Relaxed structures from a DFT study of interstitial P in GeSe2 (I-42d)

They can include metastable forms and reference structures, such as a clean host or a free molecule. Learned potentials proposed many of the starting structures, and made any amorphous part.

A periodic cell (Ge16PSe32, charge +2, net moment 1 μB), relaxed in HSE06 with forces of up to 0.10 eV/Å left:
49
Lattice="-11.5864 0 0 0 -11.5864 0 -5.7932 -5.7932 9.6418" pbc="T T T"
Ge -11.494 -5.784 0.166
P -2.779 -3.244 0.511
Se -7.234 -1.527 1.068
Se -4.414 -10.161 1.193
Se -10.044 -10.012 1.182
Se -7.382 -7.392 1.191
Se -10.058 -4.236 1.184
Se -1.231 -1.263 1.24
Se -1.402 -7.199 1.284
Se -4.563 -4.725 1.394
Ge -5.875 -8.765 2.418
Ge -11.552 -8.688 2.446
Ge -5.815 -2.855 2.383
Ge -11.467 -2.831 2.463
Se -4.193 -13.065 3.377
Se -10.05 -12.959 3.641
Se -13.039 -10.138 3.569
Se -4.413 -7.321 3.584
Se -12.938 -4.288 3.592
Se -7.285 -10.175 3.678
Se -10.142 -7.246 3.673
Se -7.18 -4.242 3.691
Ge -8.687 -8.679 4.849
Ge -2.925 -8.718 4.767
Ge -2.869 -2.893 4.758
Ge -8.657 -14.404 4.874
Se -13.058 -7.256 5.921
Se -4.319 -4.334 5.919
Se -13.07 -13.025 5.993
Se -4.368 -10.163 5.963
Se -10.072 -4.323 6.015
Se -7.27 -12.934 6.129
Se -10.204 -10.043 6.087
Se -7.217 -7.271 6.054
Ge -14.455 -5.777 7.109
Ge -14.53 -11.591 7.163
Ge -8.875 -11.591 7.218
Ge -8.617 -5.755 7.2
Se -10.19 -7.165 8.311
Se -13.043 -15.94 8.351
Se -7.228 -15.884 8.435
Se -16.024 -12.96 8.399
Se -13.054 -10.212 8.396
Se -15.901 -7.165 8.352
Se -10.136 -13.1 8.48
Se -7.319 -10.135 8.551
Ge -17.216 -17.218 9.542
Ge -11.782 -11.793 9.562
Ge -11.628 -5.769 9.59

A periodic cell (Ge16PSe32, charge +1), relaxed in HSE06:
49
Lattice="-11.5864 0 0 0 -11.5864 0 -5.7932 -5.7932 9.6418" pbc="T T T"
Se -7.165 -7.384 0.921
Se -10.252 -10.106 1.14
Se -1.543 -7.184 1.121
P -10.239 -4.251 1.144
Se -7.256 -1.421 1.131
Se -4.381 -10.216 1.165
Se -4.381 -4.344 1.209
Se -1.489 -1.426 1.199
Ge -11.836 -8.784 2.256
Ge -5.797 -8.705 2.293
Ge -5.72 -2.742 2.309
Ge -11.647 -2.88 2.399
Se -9.301 -5.472 2.766
Se -7.392 -10.036 3.454
Se -4.421 -7.265 3.55
Se -10.174 -13.007 3.558
Se -4.271 -12.958 3.564
Se -13.211 -10.18 3.556
Se -13.076 -4.295 3.624
Se -7.13 -4.114 3.659
Se -10.652 -7.375 3.814
Ge -2.925 -14.451 4.823
Ge -8.743 -14.354 4.849
Ge -3.021 -8.707 4.787
Ge -8.754 -8.638 4.761
Se -7.364 -7.078 5.829
Se -13.074 -13.008 6.021
Se -7.237 -12.945 5.981
Se -10.118 -10.103 6.011
Se -4.418 -10.15 6.022
Se -13.174 -7.263 5.99
Se -4.393 -4.299 6.001
Se -10.183 -4.184 6.088
Ge -14.518 -11.564 7.203
Ge -8.635 -11.498 7.211
Ge -14.579 -5.795 7.183
Ge -8.777 -5.726 7.181
Se -10.221 -7.192 8.325
Se -13.148 -15.938 8.386
Se -7.29 -15.939 8.386
Se -15.938 -13.01 8.421
Se -10.117 -12.904 8.372
Se -13.094 -10.109 8.405
Se -16.042 -7.224 8.374
Se -7.199 -10.09 8.456
Ge -11.65 -5.758 9.548
Ge -17.369 -11.585 9.63
Ge -11.6 -11.519 9.568
Ge -5.875 -5.801 9.59

A periodic cell (Ge16PSe32, net moment 1 μB), relaxed in HSE06:
49
Lattice="-11.5864 0 0 0 -11.5864 0 -5.7932 -5.7932 9.6418" pbc="T T T"
Ge -11.587 -11.644 0.144
Se -9.902 -4.26 0.951
Se -4.521 -4.232 1.044
Se -7.371 -1.447 1.007
Se -4.478 -10.174 1.134
Se -7.307 -7.235 1.182
Se -1.305 -7.163 1.232
Se -10.145 -10.172 1.3
Se -1.301 -1.589 1.416
Ge -5.978 -2.837 2.303
Ge -5.902 -8.741 2.357
Ge -11.191 -2.898 2.407
Ge -11.549 -8.666 2.469
P -2.586 -4.66 3.359
Se -4.443 -7.286 3.502
Se -9.856 -12.962 3.623
Se -4.677 -12.954 3.584
Se -7.282 -10.174 3.623
Se -13.057 -10.081 3.609
Se -7.259 -4.343 3.592
Se -10.095 -7.284 3.717
Se -12.045 -4.46 3.952
Ge -2.984 -8.669 4.749
Ge -3.331 -2.944 4.712
Ge -8.536 -14.44 4.9
Ge -8.658 -8.735 4.884
Se -13.227 -13.207 5.751
Se -4.367 -10.174 5.941
Se -13.229 -7.15 5.967
Se -10.077 -10.178 6.102
Se -7.208 -7.267 6.052
Se -7.155 -13 6.155
Se -9.944 -4.23 6.227
Se -4.64 -4.248 6.236
Ge -14.504 -11.689 7.049
Ge -14.659 -5.709 7.204
Ge -8.654 -11.61 7.332
Ge -8.622 -5.852 7.309
Se -12.998 -10.273 8.192
Se -13.069 -15.927 8.303
Se -15.925 -13.032 8.378
Se -10.195 -7.256 8.363
Se -10.11 -13.065 8.504
Se -7.239 -10.141 8.525
Se -15.966 -7.209 8.472
Se -7.318 -16.036 8.678
Ge -11.671 -5.808 9.515
Ge -11.656 -11.642 9.568
Ge -17.255 -11.532 9.624

A periodic cell (Ge16PSe32, charge +3), relaxed in DD-RSH-CAM with forces of up to 0.11 eV/Å left:
49
Lattice="-11.5864 0 0 0 -11.5864 0 -5.7932 -5.7932 9.6418" pbc="T T T"
Ge -11.538 -5.681 0.15
Ge -5.836 -0.106 0.133
P -2.885 -2.885 0.547
Se -7.403 -7.409 1.139
Se -4.409 -10.195 1.218
Se -9.985 -10.007 1.189
Se -1.384 -7.185 1.23
Se -10.039 -4.208 1.174
Se -7.332 -1.573 1.16
Se -4.658 -4.604 1.262
Se -1.154 -1.193 1.279
Ge -5.879 -8.736 2.385
Ge -11.505 -8.64 2.401
Ge -11.458 -2.872 2.486
Ge -5.914 -2.917 2.466
Se -4.262 -13.09 3.358
Se -13.077 -4.303 3.399
Se -12.997 -10.097 3.502
Se -4.39 -7.288 3.501
Se -10.107 -7.21 3.648
Se -7.265 -10.158 3.654
Se -10.118 -13.051 3.8
Se -7.21 -4.311 3.816
Ge -2.913 -8.702 4.689
Ge -2.886 -2.901 4.721
Ge -8.69 -8.683 4.809
Ge -8.681 -14.478 5.008
Se -4.37 -10.153 5.852
Se -13.045 -7.267 5.866
Se -13.092 -13.038 5.955
Se -10.224 -10.036 6.018
Se -7.151 -7.345 6.03
Se -4.28 -4.332 5.959
Se -7.315 -12.922 6.184
Se -10.047 -4.455 6.186
Ge -14.57 -11.58 7.089
Ge -14.409 -5.812 7.089
Ge -8.458 -5.845 7.25
Ge -8.903 -11.515 7.251
Se -12.829 -16.112 8.309
Se -16.137 -12.862 8.332
Se -13.101 -10.208 8.317
Se -15.876 -7.174 8.333
Se -7.196 -15.891 8.47
Se -10.158 -13.053 8.473
Se -7.408 -9.961 8.579
Se -9.953 -7.412 8.581
Ge -17.127 -17.187 9.52
Ge -11.848 -11.777 9.508

A periodic cell (Ge16PSe32, charge +2, net moment 1 μB), relaxed in DD-RSH-CAM with forces of up to 0.10 eV/Å left:
49
Lattice="-11.5864 0 0 0 -11.5864 0 -5.7932 -5.7932 9.6418" pbc="T T T"
Ge -11.493 -5.784 0.162
P -2.773 -3.248 0.512
Se -7.223 -1.528 1.068
Se -4.426 -10.163 1.194
Se -10.06 -10.015 1.181
Se -7.368 -7.391 1.187
Se -10.068 -4.235 1.185
Se -1.226 -1.27 1.239
Se -1.393 -7.198 1.284
Se -4.567 -4.715 1.39
Ge -5.874 -8.764 2.423
Ge -5.815 -2.856 2.39
Ge -11.554 -8.688 2.451
Ge -11.466 -2.83 2.469
Se -4.191 -13.065 3.373
Se -10.05 -12.957 3.642
Se -13.04 -10.14 3.568
Se -4.413 -7.318 3.583
Se -12.936 -4.289 3.59
Se -7.285 -10.175 3.678
Se -10.143 -7.244 3.672
Se -7.18 -4.245 3.692
Ge -8.688 -8.678 4.842
Ge -2.925 -8.716 4.759
Ge -2.868 -2.894 4.752
Ge -8.655 -14.404 4.868
Se -13.069 -7.257 5.923
Se -4.308 -4.336 5.918
Se -13.083 -13.024 5.994
Se -4.358 -10.161 5.961
Se -10.061 -4.32 6.016
Se -7.28 -12.934 6.129
Se -10.194 -10.042 6.086
Se -7.23 -7.271 6.055
Ge -14.455 -5.777 7.117
Ge -14.53 -11.587 7.171
Ge -8.876 -11.591 7.222
Ge -8.619 -5.754 7.206
Se -10.189 -7.166 8.31
Se -13.043 -15.939 8.353
Se -7.229 -15.883 8.436
Se -16.024 -12.96 8.397
Se -13.053 -10.21 8.399
Se -15.902 -7.167 8.354
Se -10.136 -13.1 8.48
Se -7.322 -10.142 8.554
Ge -17.221 -17.223 9.537
Ge -11.776 -11.789 9.558
Ge -11.627 -5.77 9.583

A periodic cell (Ge16PSe32, charge +1), relaxed in DD-RSH-CAM:
49
Lattice="-11.5864 0 0 0 -11.5864 0 -5.7932 -5.7932 9.6418" pbc="T T T"
Se -7.158 -7.379 0.927
Se -10.263 -10.105 1.14
Se -1.534 -7.185 1.118
P -10.246 -4.257 1.149
Se -7.247 -1.42 1.129
Se -4.396 -10.214 1.165
Se -4.392 -4.344 1.208
Se -1.476 -1.428 1.196
Ge -11.837 -8.781 2.26
Ge -5.8 -8.702 2.3
Ge -5.721 -2.743 2.315
Ge -11.647 -2.88 2.409
Se -9.304 -5.475 2.767
Se -7.393 -10.038 3.452
Se -10.173 -13.007 3.56
Se -4.272 -12.959 3.564
Se -13.208 -10.179 3.558
Se -4.421 -7.263 3.55
Se -13.076 -4.298 3.627
Se -7.134 -4.115 3.655
Se -10.648 -7.371 3.812
Ge -2.925 -14.45 4.817
Ge -8.742 -14.355 4.843
Ge -3.021 -8.706 4.781
Ge -8.752 -8.637 4.754
Se -7.377 -7.076 5.831
Se -13.087 -13.009 6.024
Se -7.246 -12.945 5.981
Se -10.111 -10.097 6.008
Se -4.407 -10.149 6.02
Se -13.185 -7.263 5.992
Se -4.383 -4.301 5.998
Se -10.172 -4.184 6.088
Ge -14.519 -11.563 7.21
Ge -8.636 -11.495 7.212
Ge -14.58 -5.794 7.189
Ge -8.777 -5.724 7.19
Se -10.219 -7.195 8.323
Se -13.146 -15.939 8.385
Se -7.29 -15.936 8.39
Se -15.937 -13.013 8.422
Se -10.114 -12.903 8.369
Se -13.092 -10.11 8.407
Se -16.039 -7.227 8.377
Se -7.198 -10.09 8.452
Ge -11.649 -5.761 9.54
Ge -5.783 -11.586 9.622
Ge -11.599 -11.521 9.563
Ge -5.874 -5.801 9.583

A periodic cell (Ge16PSe32, net moment 1 μB), relaxed in DD-RSH-CAM:
49
Lattice="-11.5864 0 0 0 -11.5864 0 -5.7932 -5.7932 9.6418" pbc="T T T"
Ge -11.586 -11.643 0.143
Se -9.9 -4.26 0.952
Se -4.527 -4.233 1.046
Se -7.368 -1.447 1.005
Se -4.482 -10.176 1.134
Se -7.303 -7.234 1.183
Se -1.3 -7.161 1.234
Se -10.151 -10.172 1.302
Se -1.298 -1.585 1.414
Ge -5.98 -2.835 2.302
Ge -5.9 -8.741 2.356
Ge -11.197 -2.903 2.401
Ge -11.548 -8.665 2.47
P -2.583 -4.66 3.354
Se -4.442 -7.292 3.504
Se -9.856 -12.98 3.621
Se -4.676 -12.96 3.582
Se -7.28 -10.168 3.622
Se -13.057 -10.076 3.608
Se -7.261 -4.336 3.591
Se -10.096 -7.285 3.717
Se -12.047 -4.456 3.951
Ge -3.329 -2.944 4.711
Ge -2.984 -8.671 4.75
Ge -8.532 -14.44 4.907
Ge -8.66 -8.735 4.883
Se -13.233 -13.206 5.752
Se -4.366 -10.175 5.938
Se -13.236 -7.149 5.967
Se -10.074 -10.176 6.102
Se -7.217 -7.269 6.054
Se -7.153 -13 6.157
Se -9.944 -4.229 6.225
Se -4.631 -4.247 6.236
Ge -14.504 -11.686 7.047
Ge -14.659 -5.71 7.208
Ge -8.653 -11.61 7.328
Ge -8.624 -5.848 7.307
Se -12.997 -10.28 8.194
Se -13.069 -15.93 8.304
Se -15.924 -13.023 8.378
Se -10.194 -7.25 8.363
Se -10.108 -13.058 8.502
Se -7.238 -10.15 8.525
Se -15.967 -7.208 8.473
Se -7.319 -16.041 8.678
Ge -11.672 -5.808 9.514
Ge -11.655 -11.643 9.57
Ge -17.253 -11.529 9.628

A periodic cell (Ge16PSe32, charge +1), relaxed in HSE06:
49
Lattice="-11.5864 0 0 0 -11.5864 0 -5.7932 -5.7932 9.6418" pbc="T T T"
Se -10.269 -10.159 1.131
Se -4.394 -10.061 1.091
Se -7.233 -7.137 1.145
Se -4.361 -4.24 1.147
Se -1.479 -7.184 1.177
Se -10.163 -4.339 1.194
Se -1.495 -1.483 1.224
Se -7.228 -1.402 1.161
Ge -11.657 -8.682 2.332
Ge -5.83 -8.633 2.309
Ge -11.587 -2.901 2.394
Ge -5.781 -2.819 2.36
Se -10 -7.328 3.331
Se -10.193 -12.934 3.524
Se -4.381 -7.235 3.536
Se -4.364 -12.996 3.604
Se -13.044 -10.1 3.613
Se -7.168 -10.1 3.574
P -13.127 -4.233 3.554
Se -7.276 -4.225 3.552
Ge -8.594 -14.224 4.663
Ge -3.059 -8.767 4.717
Ge -8.676 -8.688 4.704
Ge -2.915 -14.417 4.817
Se -11.893 -5.17 5.174
Se -7.343 -7.095 5.864
Se -13.084 -12.987 6.038
Se -7.199 -12.866 5.976
Se -4.423 -10.212 5.979
Se -10.109 -10.065 5.964
Se -4.373 -4.304 5.978
Se -13.266 -7.363 6.062
Se -9.997 -3.819 6.232
Ge -14.519 -11.556 7.237
Ge -8.67 -11.463 7.201
Ge -8.74 -5.735 7.174
Ge -14.611 -5.747 7.251
Se -10.302 -7.121 8.24
Se -7.276 -15.95 8.414
Se -15.958 -12.986 8.441
Se -10.113 -12.887 8.41
Se -13.082 -10.089 8.411
Se -7.23 -10.066 8.433
Se -16.023 -7.244 8.389
Se -13.195 -15.9 8.495
Ge -11.652 -17.297 9.593
Ge -11.589 -11.487 9.596
Ge -5.82 -11.547 9.62
Ge -5.884 -5.846 9.615

A periodic cell (Ge16PSe32, net moment 1 μB), relaxed in DD-RSH-CAM:
49
Lattice="-11.5864 0 0 0 -11.5864 0 -5.7932 -5.7932 9.6418" pbc="T T T"
Ge -5.817 -5.831 0.059
P -9.824 -3.215 0.937
Se -7.189 -1.347 1.092
Se -10.153 -10.12 1.188
Se -4.318 -10.097 1.213
Se -1.517 -7.519 1.216
Se -4.407 -4.326 1.2
Se -1.52 -1.117 1.172
Se -7.192 -7.284 1.31
Se -10.035 -5.336 1.547
Ge -5.812 -2.808 2.337
Ge -11.532 -2.461 2.299
Ge -11.635 -8.84 2.495
Ge -5.751 -8.726 2.478
Se -12.859 -4.142 3.343
Se -4.312 -13.017 3.535
Se -7.219 -10.172 3.644
Se -7.329 -4.141 3.56
Se -13.069 -10.224 3.749
Se -4.304 -7.309 3.685
Se -10.233 -12.747 3.83
Se -10.251 -7.451 3.823
Ge -2.795 -2.877 4.639
Ge -8.774 -14.307 4.798
Ge -8.628 -8.763 4.904
Ge -14.457 -8.722 4.917
Se -4.21 -4.381 5.778
Se -10.139 -4.308 5.899
Se -13.043 -13.044 5.968
Se -7.232 -7.186 5.954
Se -7.282 -12.999 6.065
Se -4.331 -10.143 6.108
Se -13.009 -7.27 6.094
Se -10.031 -10.062 6.272
Ge -8.674 -5.708 7.104
Ge -14.537 -11.713 7.212
Ge -14.428 -5.722 7.151
Ge -8.631 -11.582 7.378
Se -7.243 -15.806 8.235
Se -16.015 -13.264 8.18
Se -16.048 -7.055 8.264
Se -13.038 -15.869 8.4
Se -10.104 -7.096 8.365
Se -10.11 -13.021 8.522
Se -13.113 -10.289 8.462
Se -7.094 -10.292 8.648
Ge -5.853 -17.194 9.531
Ge -11.537 -17.266 9.586
Ge -17.375 -11.985 9.639

A periodic cell (Ge16PSe32, charge +2, atomic moments summing to 0.6 μB), relaxed in r2SCAN+rVV10 with forces of up to 0.11 eV/Å left:
49
Lattice="-11.5864 0 0 0 -11.5864 0 -5.7932 -5.7932 9.6418" pbc="T T T"
Ge -5.682 -5.79 0.148
P -8.572 -3.226 0.494
Se -1.457 -1.52 1.08
Se -10.207 -10.155 1.187
Se -4.218 -10.006 1.187
Se -1.618 -7.398 1.193
Se -4.251 -4.239 1.195
Se -7.193 -7.196 1.274
Se -7.033 -1.244 1.252
Se -10.35 -4.738 1.396
Ge -11.673 -8.76 2.42
Ge -5.758 -8.693 2.442
Ge -11.613 -2.857 2.389
Ge -5.671 -2.829 2.471
Se -10.003 -13.041 3.392
Se -4.262 -12.928 3.64
Se -7.241 -10.159 3.571
Se -10.213 -7.309 3.598
Se -7.141 -4.311 3.594
Se -13.078 -10.186 3.681
Se -4.345 -7.246 3.673
Se -12.985 -4.264 3.683
Ge -8.661 -2.894 4.747
Ge -8.718 -8.723 4.764
Ge -14.457 -14.4 4.858
Ge -14.476 -8.682 4.861
Se -7.254 -7.255 5.912
Se -10.118 -4.327 5.924
Se -7.271 -13.021 5.983
Se -10.168 -10.175 5.96
Se -4.281 -4.321 6.018
Se -13.062 -12.944 6.13
Se -4.429 -10.048 6.083
Se -12.99 -7.265 6.053
Ge -8.657 -5.776 7.107
Ge -14.668 -11.589 7.222
Ge -8.736 -11.597 7.172
Ge -14.41 -5.758 7.205
Se -16.004 -7.182 8.299
Se -13.015 -15.869 8.428
Se -7.255 -15.919 8.352
Se -10.215 -13.005 8.4
Se -7.26 -10.203 8.401
Se -10.107 -7.164 8.358
Se -15.93 -13.116 8.475
Se -13.093 -10.11 8.536
Ge -11.415 -17.206 9.553
Ge -6 -11.805 9.567
Ge -5.844 -5.767 9.587
